Relaxed structures from a DFT study of Ta on Si's site in ZrSiO4 (I41/amd)

They can include metastable forms and reference structures, such as a clean host or a free molecule. Learned potentials proposed many of the starting structures, and made any amorphous part.

A periodic cell (O168Si41TaZr42, charge -1), relaxed in r2SCAN with forces of up to 0.11 eV/Å left:
252
Lattice="-13.2452 0 5.988 -6.6226 -13.2452 0 3.3113 3.3113 14.9701" pbc="T T T"
O -4.532 -8.243 0.314
Si -3.308 -4.957 0.753
O -6.815 -12.897 0.955
O -6.534 -10.278 0.979
O -9.867 -12.781 1.79
O -3.315 -6.182 1.82
O -3.308 -3.74 1.829
Si -6.616 -4.953 2.242
Ta -6.855 -11.604 2.302
Zr -3.291 -1.633 2.264
O -7.846 -8.26 2.637
O -5.41 -8.301 2.679
O -5.395 -1.664 2.661
O -1.201 -1.654 2.712
O -12.004 -11.605 3.335
O -7.836 -4.962 3.315
O -5.4 -4.965 3.317
O -5.407 -11.382 3.536
Zr -9.787 -11.553 3.695
Si -6.647 -8.3 3.737
Zr -9.929 -4.964 3.739
Zr -3.309 -4.96 3.74
Si -6.605 -1.657 3.743
O -7.836 -12.293 3.77
O -9.911 -9.466 4.144
O -3.321 -7.053 4.17
O -9.936 -7.037 4.177
O -9.918 -2.875 4.167
O -3.3 -2.885 4.18
O -3.391 -0.449 4.152
O -13.251 -9.496 4.815
O -6.722 -9.514 4.824
O -13.254 -7.063 4.815
O -6.626 -7.071 4.808
O -6.61 -2.88 4.813
O -6.614 -0.446 4.824
O 0.254 -0.554 4.937
Zr -13.203 -11.593 5.233
Si -9.935 -8.27 5.237
Zr -13.242 -4.99 5.241
Zr -6.621 -4.976 5.233
Si -9.922 -1.651 5.234
Si -3.309 -1.643 5.233
Zr -6.597 -11.654 5.365
O -17.772 -11.618 5.637
O -15.335 -11.594 5.679
O -11.177 -11.554 5.707
O -11.153 -4.959 5.666
O -8.712 -4.958 5.664
O -4.532 -4.965 5.663
O -2.089 -4.973 5.663
O -8.704 -11.445 5.779
O -15.34 -8.28 6.312
O -11.16 -8.28 6.308
O -8.732 -8.26 6.331
O -4.538 -8.293 6.308
O -11.147 -1.652 6.297
O -4.515 -1.664 6.327
O -8.71 -1.641 6.316
O -2.072 -1.621 6.294
Si -16.572 -11.586 6.738
Zr -13.25 -8.295 6.736
Zr -6.64 -8.291 6.73
Si -9.932 -4.957 6.736
Si -3.31 -4.962 6.73
Zr -13.241 -1.701 6.688
Zr -6.611 -1.653 6.735
Si -9.961 -11.543 6.764
O -13.259 -10.368 7.174
O -6.585 -10.366 7.211
O -13.244 -6.207 7.158
O -6.629 -6.192 7.151
O -13.247 -3.775 7.162
O -6.628 -3.749 7.153
O -6.626 0.43 7.17
O 0.007 0.417 7.226
O -16.588 -10.363 7.808
O -9.937 -6.174 7.81
O -3.313 -6.183 7.8
O -9.936 -3.735 7.806
O -3.299 -3.739 7.799
O -9.99 0.453 7.832
O -3.314 0.461 7.824
O -9.99 -10.348 7.872
Si -13.256 -11.593 8.238
Zr -16.575 -8.279 8.235
Zr -9.941 -8.269 8.244
Zr -3.312 -8.278 8.231
Si -13.246 -4.992 8.234
Si -6.628 -4.971 8.221
Zr -9.934 -1.64 8.233
Zr -3.3 -1.63 8.226
Si 0.01 1.657 8.274
O -12.025 -1.646 8.631
O -14.476 -8.281 8.659
O -12.033 -8.274 8.662
O -7.843 -8.278 8.661
O -5.399 -8.271 8.658
O -5.397 -1.652 8.654
O -1.213 -1.666 8.661
O -7.841 -1.649 8.659
O -14.475 -11.592 9.31
O -12.037 -11.594 9.316
O -14.465 -4.996 9.302
O -12.024 -4.988 9.302
O -7.845 -4.966 9.297
O -5.405 -4.968 9.286
O 1.236 1.649 9.33
O -1.215 1.668 9.332
Zr -9.937 -11.572 9.742
Si -13.256 -8.286 9.728
Si -6.62 -8.277 9.728
Zr -9.936 -4.96 9.728
Zr -3.31 -4.95 9.706
Si 0.004 -1.657 9.735
Si -6.615 -1.65 9.724
Zr -16.576 -11.576 9.776
Si -13.203 -1.675 9.756
O -3.306 -7.049 10.138
O -3.306 -2.859 10.139
O -16.528 -9.491 10.167
O -9.936 -9.485 10.175
O -9.938 -7.048 10.157
O -9.941 -2.869 10.155
O -9.941 -0.435 10.174
O -3.301 -0.421 10.153
O -13.249 -9.501 10.805
O -6.616 -9.495 10.804
O -13.253 -7.07 10.804
O -6.623 -7.053 10.795
O -13.239 -2.933 10.788
O -6.617 -2.872 10.79
O -6.612 -0.434 10.8
O 0.004 -0.436 10.805
Si -16.557 -8.27 11.232
Si -9.936 -8.263 11.235
Si -3.302 -8.27 11.205
Zr -13.245 -4.987 11.227
Zr -6.625 -4.96 11.211
Si -9.922 -1.659 11.24
Si -3.302 -1.644 11.218
Zr -6.611 1.656 11.223
Zr 0.012 1.658 11.239
O -8.717 -4.953 11.644
O -4.533 -4.922 11.611
O -2.09 -4.921 11.616
O -17.733 -11.629 11.733
O -15.303 -11.589 11.67
O -11.152 -4.972 11.653
O -4.522 1.662 11.656
O -2.08 1.669 11.664
O -15.34 -8.266 12.309
O -11.155 -8.265 12.306
O -8.713 -8.262 12.298
O -4.528 -8.268 12.269
O -8.685 -1.652 12.292
O -4.52 -1.641 12.29
O -2.084 -1.645 12.293
O -11.101 -1.713 12.357
Zr -13.242 -8.284 12.727
Zr -6.626 -8.267 12.719
Si -9.931 -4.969 12.724
Si -3.313 -4.925 12.679
Zr -13.209 -1.691 12.737
Zr 0.005 -1.653 12.724
Zr -6.607 -1.649 12.718
Si -3.302 1.668 12.727
Si -9.879 1.643 12.762
O -6.646 -6.166 13.127
O -13.237 -3.766 13.149
O -6.613 -3.733 13.127
O 0.001 0.44 13.148
O -13.227 -10.367 13.153
O -6.584 -10.368 13.151
O -13.239 -6.2 13.152
O -6.6 0.438 13.152
O -3.315 -6.158 13.707
O -16.514 -10.375 13.82
O -9.932 -10.359 13.798
O -9.928 -6.19 13.794
O -9.927 -3.757 13.802
O -3.311 -3.715 13.766
O -9.875 0.426 13.833
O -3.3 0.448 13.797
Zr -3.306 -8.263 14.137
Zr -9.925 -8.275 14.229
Si -13.237 -4.981 14.222
Si -6.633 -4.949 14.204
Zr -9.915 -1.672 14.235
Zr -3.302 -1.631 14.218
Si -6.599 1.658 14.222
Si 0.012 1.657 14.225
O -14.461 -8.277 14.65
O -12.022 -8.278 14.648
O -7.84 -8.314 14.621
O -5.416 -8.186 14.606
O -7.825 -1.657 14.644
O -5.389 -1.648 14.643
O -1.212 -1.641 14.644
O -12.016 -1.668 14.66
O -14.46 -4.974 15.284
O -12.02 -4.972 15.294
O -5.409 -4.951 15.265
O -7.855 -4.913 15.268
O 1.228 1.611 15.294
O -7.816 1.659 15.294
O -5.381 1.66 15.295
O -1.208 1.677 15.293
Si -13.24 -8.276 15.721
Si -6.622 -8.23 15.703
Zr -9.925 -4.975 15.72
Zr -3.317 -4.93 15.659
Si -6.608 -1.65 15.716
Zr -9.912 1.644 15.726
Zr -3.291 1.672 15.725
O -16.549 -9.499 16.139
O -9.922 -9.491 16.148
O -9.923 -7.059 16.147
O -9.932 -2.884 16.145
O -3.299 -2.848 16.13
O -9.925 -0.45 16.149
O -3.305 -0.418 16.145
O -6.806 -6.983 16.717
O -13.234 -9.496 16.79
O -13.237 -7.055 16.79
O -13.241 -2.875 16.794
O -6.616 -2.864 16.79
O -6.607 -0.43 16.787
Si -9.899 -8.276 17.233
Zr -13.243 -4.965 17.21
Zr -6.629 -4.963 17.206
Si -9.93 -1.667 17.219
Zr -6.601 1.658 17.21
O -11.159 -4.972 17.642
O -8.723 -4.94 17.638
O -11.138 1.617 17.626
O -8.694 1.611 17.614
O -4.516 1.661 17.644
O -15.321 -8.266 18.256
O -11.142 -8.275 18.288
O -11.15 -1.667 18.289
O -8.71 -1.667 18.29
Zr -13.223 -8.279 18.718
Si -9.938 -4.969 18.711
Si -9.912 1.624 18.685
O -13.256 -6.181 19.136
O -13.239 -3.742 19.133
O -6.609 2.872 19.124
O -9.897 2.861 19.704
O -9.919 0.411 19.77
Si -13.245 -4.959 20.207
O -12.023 -1.654 20.637

A periodic cell (O168Si41TaZr42, charge -3), relaxed in r2SCAN:
252
Lattice="-13.2452 0 5.988 -6.6226 -13.2452 0 3.3113 3.3113 14.9701" pbc="T T T"
O -4.512 -8.198 0.261
Si -3.3 -4.954 0.742
O -6.531 -12.922 1.005
O -6.371 -10.27 0.978
O -9.906 -12.823 1.83
O -3.27 -6.162 1.818
O -3.303 -3.73 1.807
Si -6.616 -4.963 2.239
Zr -3.305 -1.648 2.255
Ta -6.369 -11.605 2.351
O -5.383 -8.037 2.59
O -7.763 -8.446 2.66
O -5.402 -1.665 2.672
O -1.223 -1.65 2.665
O -12.018 -11.604 3.335
O -7.832 -5.001 3.317
O -5.389 -4.959 3.296
O -7.89 -11.722 3.522
O -5.702 -10.157 3.67
Zr -9.921 -4.982 3.743
Zr -3.304 -4.974 3.736
Si -6.62 -1.689 3.75
Zr -9.916 -11.6 3.835
Si -6.509 -8.563 3.773
O -9.935 -9.496 4.229
O -9.902 -7.069 4.168
O -3.29 -7.017 4.203
O -9.924 -2.895 4.152
O -3.305 -2.883 4.173
O -3.351 -0.455 4.185
O -13.251 -9.516 4.811
O -6.49 -7.152 4.776
O -13.235 -7.068 4.8
O -6.621 -2.917 4.806
O -6.626 -0.462 4.816
O -0.043 -0.504 4.877
O -7.208 -9.37 5.106
Zr -6.651 -11.494 5.24
Zr -6.604 -5.073 5.214
Zr -13.237 -4.999 5.239
Si -9.926 -1.674 5.225
Zr -13.262 -11.608 5.254
Si -9.942 -8.258 5.281
Si -3.327 -1.671 5.253
O -17.745 -11.628 5.582
O -15.339 -11.586 5.63
O -11.212 -11.586 5.719
O -11.142 -4.971 5.662
O -8.709 -4.991 5.669
O -4.528 -4.958 5.661
O -2.084 -4.95 5.673
O -8.791 -11.628 5.756
O -11.202 -8.277 6.309
O -4.538 -8.332 6.304
O -15.316 -8.25 6.28
O -11.154 -1.694 6.281
O -8.708 -1.676 6.292
O -4.547 -1.669 6.323
O -2.12 -1.672 6.338
O -8.825 -8.093 6.448
Si -16.565 -11.586 6.708
Zr -13.261 -8.305 6.749
Si -9.928 -4.954 6.747
Si -3.312 -4.965 6.733
Zr -13.238 -1.702 6.684
Zr -6.636 -1.674 6.734
Si -9.999 -11.584 6.799
Zr -6.691 -8.275 6.753
O -13.297 -10.384 7.173
O -13.236 -6.201 7.157
O -6.629 -6.176 7.15
O -13.241 -3.78 7.153
O -6.624 -3.748 7.16
O -6.664 0.422 7.167
O -0.018 0.436 7.21
O -6.573 -10.312 7.303
O -16.561 -10.307 7.696
O -9.889 0.402 7.722
O -3.313 -6.187 7.799
O -3.319 -3.752 7.815
O -9.922 -3.725 7.807
O -9.98 -10.349 7.853
O -9.982 -6.143 7.853
O -3.377 0.437 7.863
Zr -16.582 -8.264 8.224
Zr -3.335 -8.295 8.217
Si -13.241 -4.988 8.237
Si -6.627 -4.962 8.227
Zr -9.942 -1.615 8.238
Zr -3.323 -1.648 8.245
Si -13.324 -11.606 8.262
Zr -9.959 -8.246 8.271
Si -0.015 1.657 8.267
O -14.461 -8.244 8.648
O -12.041 -1.683 8.65
O -12.036 -8.276 8.677
O -7.859 -8.245 8.711
O -5.389 -8.23 8.702
O -7.849 -1.672 8.662
O -5.41 -1.668 8.665
O -1.232 -1.652 8.67
O -14.509 -11.607 9.348
O -12.052 -11.587 9.29
O -14.461 -4.973 9.304
O -12.026 -4.971 9.314
O -7.842 -4.972 9.307
O -5.406 -4.975 9.299
O -1.245 1.651 9.34
O 1.196 1.618 9.357
Zr -17.097 -11.532 9.59
Si -13.265 -8.27 9.738
Zr -3.308 -4.966 9.713
Zr -9.936 -4.937 9.736
Si -13.253 -1.667 9.74
Si -6.633 -1.661 9.732
Si -0.005 -1.652 9.727
Zr -9.984 -11.576 9.758
Si -6.619 -8.266 9.75
O -16.498 -9.446 10.105
O -3.301 -7.05 10.149
O -10.018 -0.42 10.124
O -9.935 -9.482 10.192
O -9.939 -7.036 10.186
O -9.927 -2.865 10.171
O -3.312 -2.87 10.152
O -3.318 -0.433 10.172
O -13.247 -9.476 10.82
O -6.62 -9.492 10.819
O -6.623 -7.053 10.834
O -13.253 -7.049 10.811
O -13.251 -2.911 10.788
O -6.633 -2.883 10.803
O -6.614 -0.456 10.814
O -0.011 -0.445 10.815
Zr -13.34 -11.588 11.195
Si -16.556 -8.281 11.217
Si -3.313 -8.276 11.208
Zr -13.244 -4.963 11.237
Zr -6.618 -4.962 11.23
Si -3.314 -1.656 11.232
Si -9.957 -1.613 11.213
Zr -0.019 1.657 11.228
Si -9.93 -8.259 11.252
O -4.526 -4.929 11.617
O -2.079 -4.932 11.622
O 2.083 1.614 11.636
O -4.552 1.663 11.65
O -17.783 -11.561 11.677
O -11.147 -4.959 11.665
O -8.705 -4.963 11.661
O -2.107 1.663 11.676
O -15.235 -11.588 11.851
O -15.345 -8.278 12.312
O -11.145 -8.255 12.326
O -8.706 -8.266 12.325
O -4.532 -8.275 12.281
O -11.156 -1.664 12.313
O -4.531 -1.663 12.302
O -2.089 -1.654 12.299
O -8.727 -1.613 12.289
Si -16.56 -11.585 12.725
Zr -13.25 -8.288 12.728
Zr -6.61 -8.271 12.743
Si -9.924 -4.961 12.732
Si -3.305 -4.939 12.689
Zr 0.003 -1.653 12.715
Zr -13.258 -1.623 12.715
Zr -6.63 -1.64 12.72
Si -3.343 1.665 12.727
O -0.01 0.439 13.149
O -6.619 -10.364 13.157
O -13.193 -10.347 13.181
O -13.233 -6.186 13.155
O -6.599 -6.179 13.159
O -13.235 -3.74 13.152
O -6.617 -3.744 13.155
O -6.573 0.415 13.173
O -3.321 -6.181 13.703
O -16.597 -10.379 13.834
O -9.947 -10.361 13.804
O -9.917 -6.181 13.806
O -9.914 -3.745 13.804
O -3.309 -3.722 13.763
O -9.989 0.436 13.817
O -3.327 0.445 13.803
Zr -9.922 -8.274 14.239
Zr -3.279 -8.266 14.169
Si -13.228 -4.96 14.218
Si -6.601 -4.959 14.234
Zr -9.943 -1.647 14.212
Zr -3.318 -1.646 14.22
Si -6.612 1.654 14.213
Si -0.004 1.657 14.222
O -14.468 -8.28 14.646
O -7.846 -1.672 14.649
O -5.406 -1.661 14.642
O -1.212 -1.649 14.642
O -12.014 -8.264 14.661
O -7.814 -8.27 14.672
O -5.373 -8.265 14.659
O -12.022 -1.655 14.66
O -14.452 -4.966 15.285
O -12.008 -4.967 15.294
O -7.818 -4.981 15.306
O -5.38 -4.957 15.3
O -7.84 1.644 15.279
O 1.222 1.641 15.281
O -5.403 1.653 15.308
O -1.223 1.665 15.292
Si -13.247 -8.28 15.713
Si -6.585 -8.28 15.746
Zr -9.898 -4.97 15.729
Zr -3.266 -4.927 15.705
Si -6.621 -1.677 15.716
Zr -9.951 1.644 15.703
Zr -3.311 1.659 15.727
O -16.562 -9.506 16.144
O -9.918 -9.499 16.147
O -9.924 -2.888 16.146
O -3.344 -2.824 16.098
O -9.921 -0.452 16.142
O -9.912 -7.064 16.151
O -3.313 -0.414 16.154
O -13.246 -9.505 16.78
O -13.245 -7.06 16.784
O -6.579 -7.071 16.83
O -13.242 -2.876 16.781
O -6.603 -2.895 16.793
O -6.617 -0.457 16.788
Si -9.912 -8.284 17.226
Zr -13.228 -4.966 17.203
Zr -6.538 -4.997 17.249
Si -9.923 -1.669 17.214
Zr -6.621 1.642 17.2
O -11.126 -4.979 17.631
O -8.68 -4.986 17.648
O -8.712 1.615 17.613
O -4.528 1.645 17.642
O -15.329 -8.28 18.253
O -11.15 -8.29 18.272
O -11.146 -1.664 18.281
O -8.703 -1.676 18.286
Zr -13.232 -8.287 18.699
Si -9.907 -4.987 18.71
Si -9.934 1.624 18.679
O -13.231 -6.177 19.116
O -13.206 -3.739 19.098
O -6.616 2.851 19.113
O -9.94 2.858 19.705
O -9.929 0.405 19.759
Si -13.219 -4.95 20.182
O -12.019 -1.648 20.62

A periodic cell (O168Si41TaZr42, charge -2, atomic moments summing to 0.7 μB), relaxed in r2SCAN with forces of up to 0.12 eV/Å left:
252
Lattice="-13.2452 0 5.988 -6.6226 -13.2452 0 3.3113 3.3113 14.9701" pbc="T T T"
O -4.534 -8.248 0.319
Si -3.318 -4.959 0.751
O -6.607 -10.323 1.041
O -9.958 -12.804 1.821
O -3.317 -6.178 1.823
O -3.317 -3.74 1.824
Ta -6.595 -11.973 2.037
Si -6.624 -4.965 2.244
Zr -3.273 -1.646 2.25
O -7.846 -8.291 2.662
O -5.403 -8.287 2.674
O -5.389 -1.653 2.671
O -1.182 -1.652 2.702
O -12.04 -11.579 3.324
O -7.845 -4.971 3.314
O -5.405 -4.958 3.317
O -7.916 -11.703 3.409
Si -6.628 -8.292 3.737
Zr -9.939 -4.968 3.741
Zr -3.31 -4.958 3.744
Si -6.607 -1.648 3.747
Zr -9.944 -11.589 3.781
O -9.888 -2.884 4.121
O -9.938 -9.49 4.176
O -9.934 -7.057 4.167
O -3.322 -7.044 4.176
O -3.303 -2.873 4.186
O -3.341 -0.437 4.179
O -13.242 -9.487 4.815
O -6.66 -9.491 4.832
O -6.625 -7.06 4.803
O -13.242 -7.045 4.822
O -6.621 -2.873 4.81
O 0.101 -0.494 4.791
O -6.615 -0.424 4.814
Zr -13.243 -11.58 5.243
Zr -6.589 -11.605 5.22
Si -9.939 -8.27 5.245
Zr -6.629 -4.962 5.235
Si -9.911 -1.687 5.221
Zr -13.252 -4.927 5.262
Si -3.331 -1.649 5.256
O -15.322 -11.54 5.638
O -17.758 -11.637 5.705
O -11.153 -11.571 5.684
O -8.709 -11.582 5.706
O -8.715 -4.96 5.66
O -4.54 -4.955 5.667
O -2.101 -4.989 5.677
O -11.145 -4.948 5.664
O -15.338 -8.27 6.305
O -11.157 -8.269 6.317
O -8.722 -8.263 6.319
O -4.53 -8.279 6.316
O -11.132 -1.799 6.26
O -4.553 -1.658 6.327
O -8.699 -1.647 6.281
O -2.123 -1.606 6.342
Zr -13.251 -8.259 6.739
Zr -6.631 -8.283 6.729
Si -3.322 -4.961 6.739
Si -9.929 -4.938 6.744
Zr -13.222 -1.506 6.715
Si -16.508 -11.579 6.751
Si -9.931 -11.571 6.758
Zr -6.67 -1.646 6.758
O -13.307 -3.763 7.125
O -13.239 -10.354 7.166
O -6.619 -10.364 7.169
O -13.248 -6.19 7.174
O -6.625 -6.189 7.153
O -6.635 -3.75 7.158
O 0.004 0.43 7.157
O -6.613 0.457 7.164
O -16.553 -10.34 7.801
O -9.934 -10.35 7.827
O -9.938 -6.175 7.801
O -3.327 -6.178 7.813
O -9.894 -3.738 7.829
O -3.311 -3.738 7.809
O -9.691 0.484 7.836
O -3.329 0.456 7.83
O -12.089 -0.248 7.903
Si -13.231 -11.572 8.241
Zr -16.566 -8.276 8.238
Zr -9.94 -8.252 8.24
Zr -3.313 -8.271 8.238
Si -6.633 -4.97 8.227
Si -13.253 -4.945 8.23
Zr -10.128 -1.587 8.244
Zr -3.341 -1.635 8.239
Si 0.006 1.653 8.226
O -7.893 -1.637 8.646
O -14.468 -8.27 8.661
O -12.028 -8.275 8.67
O -7.846 -8.27 8.655
O -5.404 -8.277 8.66
O -5.436 -1.651 8.67
O -1.235 -1.645 8.669
O -11.939 -2.318 8.941
O -12.003 -11.58 9.307
O -14.419 -11.542 9.342
O -14.472 -4.959 9.313
O -12.045 -5.021 9.324
O -7.84 -4.99 9.311
O -5.409 -4.959 9.294
O -1.213 1.65 9.303
O 1.226 1.655 9.301
O -18.551 -11.456 9.46
Zr -9.926 -11.571 9.737
Si -13.252 -8.276 9.735
Si -6.627 -8.274 9.727
Zr -9.946 -4.924 9.723
Zr -3.32 -4.947 9.72
Si -6.683 -1.648 9.719
Si -0.012 -1.65 9.735
Zr -16.544 -11.58 9.772
Si -13.206 -1.783 9.762
O -3.314 -7.04 10.148
O -3.322 -2.853 10.149
O -16.517 -9.478 10.17
O -9.928 -9.481 10.166
O -9.936 -7.039 10.155
O -9.783 -2.902 10.226
O -10.017 -0.442 10.175
O -3.319 -0.416 10.158
O -13.237 -9.491 10.815
O -6.643 -9.498 10.793
O -13.265 -7.069 10.819
O -6.626 -7.055 10.799
O -6.657 -2.864 10.804
O -6.645 -0.431 10.802
O -0.003 -0.429 10.807
O -13.436 -2.909 10.925
Zr -13.236 -11.586 11.225
Si -16.553 -8.263 11.235
Si -9.934 -8.254 11.229
Si -3.311 -8.268 11.211
Zr -13.255 -4.977 11.244
Zr -6.64 -4.958 11.217
Si -9.931 -1.663 11.244
Si -3.319 -1.636 11.227
Zr 0.007 1.662 11.226
O -4.544 -4.912 11.623
O -2.099 -4.912 11.624
O 2.095 1.686 11.639
O -17.764 -11.58 11.735
O -15.317 -11.599 11.681
O -8.713 -4.995 11.669
O -11.162 -4.941 11.664
O -4.524 1.67 11.656
O -2.086 1.666 11.655
O -4.559 -8.284 12.243
O -15.339 -8.259 12.316
O -11.155 -8.263 12.302
O -8.718 -8.258 12.304
O -11.154 -1.709 12.318
O -8.721 -1.591 12.33
O -4.541 -1.633 12.293
O -2.095 -1.634 12.294
Zr -13.246 -8.278 12.73
Zr -6.626 -8.27 12.722
Si -9.938 -4.962 12.729
Si -3.322 -4.897 12.69
Zr -13.262 -1.663 12.733
Zr -6.631 -1.647 12.72
Zr -0.002 -1.647 12.727
Si -3.305 1.67 12.728
Si -9.906 1.656 12.76
O -6.633 -10.362 13.146
O -6.619 -6.176 13.142
O -6.639 -3.737 13.146
O 0.006 0.448 13.148
O -13.237 -10.365 13.157
O -13.238 -6.192 13.162
O -13.243 -3.751 13.193
O -6.606 0.439 13.155
O -3.318 -6.11 13.74
O -16.515 -10.362 13.821
O -9.932 -10.354 13.795
O -9.955 -6.18 13.804
O -9.92 -3.746 13.807
O -3.319 -3.688 13.768
O -9.913 0.439 13.833
O -3.312 0.45 13.797
Zr -9.941 -8.268 14.224
Zr -3.33 -8.217 14.161
Si -13.243 -4.977 14.24
Si -6.632 -4.959 14.216
Zr -9.942 -1.653 14.232
Zr -3.316 -1.634 14.226
Si -6.61 1.658 14.225
Si -0.003 1.667 14.226
O -5.439 -8.259 14.631
O -5.408 -1.654 14.642
O -1.228 -1.638 14.648
O -14.465 -8.27 14.654
O -12.027 -8.274 14.651
O -7.867 -8.263 14.653
O -7.847 -1.663 14.652
O -12.032 -1.649 14.659
O -14.468 -4.983 15.301
O -12.025 -4.975 15.313
O -7.85 -4.975 15.291
O -5.414 -4.943 15.285
O -7.829 1.654 15.296
O -5.391 1.661 15.295
O -1.234 1.658 15.286
O 1.194 1.678 15.31
Si -13.245 -8.274 15.726
Si -6.643 -8.271 15.721
Zr -9.934 -4.962 15.726
Zr -3.316 -4.979 15.686
Si -6.624 -1.661 15.717
Zr -9.924 1.662 15.729
Zr -3.299 1.665 15.729
O -16.551 -9.486 16.128
O -9.938 -9.488 16.144
O -9.943 -7.051 16.149
O -9.938 -2.873 16.148
O -3.312 -2.864 16.138
O -3.32 -0.425 16.148
O -9.939 -0.434 16.157
O -13.234 -9.499 16.789
O -13.241 -7.054 16.795
O -6.62 -7.054 16.796
O -13.255 -2.873 16.791
O -6.623 -2.879 16.789
O -6.621 -0.437 16.779
Si -9.944 -8.272 17.22
Zr -13.25 -4.965 17.221
Zr -6.618 -4.97 17.215
Si -9.938 -1.655 17.227
Zr -6.611 1.655 17.212
O -8.716 -4.958 17.641
O -8.708 1.662 17.627
O -4.514 1.672 17.638
O -11.155 -4.956 17.65
O -15.316 -8.276 18.243
O -11.167 -8.275 18.283
O -11.166 -1.665 18.284
O -8.709 -1.661 18.283
Zr -13.253 -8.288 18.726
Si -9.932 -4.95 18.721
Si -9.928 1.662 18.706
O -13.271 -6.18 19.137
O -13.254 -3.743 19.131
O -6.627 2.862 19.131
O -9.952 0.418 19.727
O -9.915 2.884 19.771
Si -13.251 -4.959 20.209
O -12.047 -1.667 20.623
